First-principles data

formula & space group & lab value & theory & remark & result \\
\hline
tetragonal Ti3Nb2Fe4CuAs5 & I-4m2 & - & r²SCAN & - & shear modulus 90 GPa; Young's modulus 230 GPa \\
orthorhombic indium monosulfide & - & smallest direct gap 2.58 eV (orthorhombic, single crystal, 10 K, optical absorption) & r2SCAN+rVV10 & - & calculated least direct gap 2.01 eV \\
tetragonal CsRb2BaBi4O12 & P4/mmm & - & r2SCAN+rVV10 & - & net moment 0.00 μB per atom \\
cubic SrLa2O4(100) surface & Fd-3m & - & r²SCAN & - & surface energy 0.83 J/m² \\
SiTe & Fm-3m & - & r2SCAN+rVV10 & - & net moment 0.00 μB per atom \\
delafossite CuCoO2 & - & - & r²SCAN & - & density 6.56 g/cm³; energy above competing phases -57 meV/atom; cohesive energy 4.69 eV/atom \\
trigonal NdAl2C2 & P-3m1 & - & r2SCAN, from the optical spectrum & - & plasma energy of the free electrons 4.86 eV \\
CdZnHf2N4 & P3m1 & - & r2SCAN+rVV10 & - & bulk modulus 194 GPa \\
Ca3ZnO & Pm-3m & - & r²SCAN & - & net moment 0.00 μB per atom \\
rhombohedral ZrMnCo4Zn2 & R-3m & - & r²SCAN & - & largest atomic moment 3.33 μB; magnetisation 0.00 T; size of the spin polarisation at Fermi level 0.00 %; lead of parallel spins over the best other order -41 meV per magnetic atom \\
CdGe4Si3O12 & P63 & - & HSE & - & calculated least direct gap 4.73 eV; density 2.80 g/cm³ \\
NdO(OH) & P21 & - & HSE & 4f levels left out & calculated least direct gap 5.63 eV \\